formula & symmetry & theory & remark & calculated E$_{gap}$ [eV] & observed \\
\hline
Ba$_{6}$HfSn$_{5}$O$_{18}$ & No. 164 & HSE06 & - & 3.2 & - \\
zircon-type LuVO$_{4}$ & No. 141 & DD-r²SCANH with spin-orbit coupling & - & 5.5 & band gap 3.79 eV (normal-incidence reflectance maximum) \\
HoHI2 & P63/mmc & HSE06 & 4f levels left out & 3.6 & - \\
KCuTiS3 & Cmcm & HSE06 & - & 0.6 & - \\
KLaGeO$_{4}$ & No. 62 & HSE06 & - & 5.4 & - \\
Na3Bi(BO3)2 & P21/c & HSE06 with spin-orbit coupling & - & 4.4 & - \\
In$_{2}$V$_{3}$Cl$_{8}$ & No. 166 & HSE06 & - & 2.8 & - \\
LiSr$_{4}$Tl$_{12}$ & No. 229 & r²SCAN & - & 0.0 & - \\
Ca$_{2}$GaPN$_{4}$ & No. 82 & HSE06 & - & 5.0 & - \\
MgGa$_{2}$GeP$_{4}$ & No. 121 & HSE06 & - & 2.2 & - \\
Li$_{60}$AuNb$_{11}$O$_{60}$ & No. 10 & HSE06 & - & 3.3 & - \\
B$_{2}$AsP & No. 122 & G0W0 with spin-orbit coupling & - & 2.0 & - \\
Ca$_{6}$RhCu$_{5}$As$_{6}$ & No. 189 & HSE06 & - & 0.0 & - \\
Sc8ThSi2S9 & C2/m & r²SCAN & - & 0.0 & - \\
KZnScSeS2 & Cmc21 & r²SCAN & - & 2.2 & - \\
Ca$_{5}$Ag$_{12}$CdTe$_{12}$ & No. 2 & HSEsol & - & 1.4 & - \\
Ni(NO3)2 & R-3 & r²SCAN+U+rVV10 & - & 3.1 & - \\
Y$_{3}$BiO$_{7}$ & No. 2 & HSE06 & - & 3.0 & - \\
Ba$_{2}$HfS$_{4}$ & No. 139 & HSE06 & - & 1.6 & - \\
ZnBeSi$_{2}$N$_{4}$ & No. 7 & DD-r²SCANH with spin-orbit coupling & - & 6.9 & - \\
Si$_{5}$C$_{5}$H$_{2}$ & No. 156 & HSE06 & - & 3.0 & - \\
Sc6GeSe5 & C2/m & HSE06 & - & 0.0 & - \\
tetragonal MgCu2SiTe4 & I-42m & HSE06 with spin-orbit coupling & - & 1.4 & - \\
ZrCuSiAs & P4/nmm & r²SCAN & - & 0.0 & - \\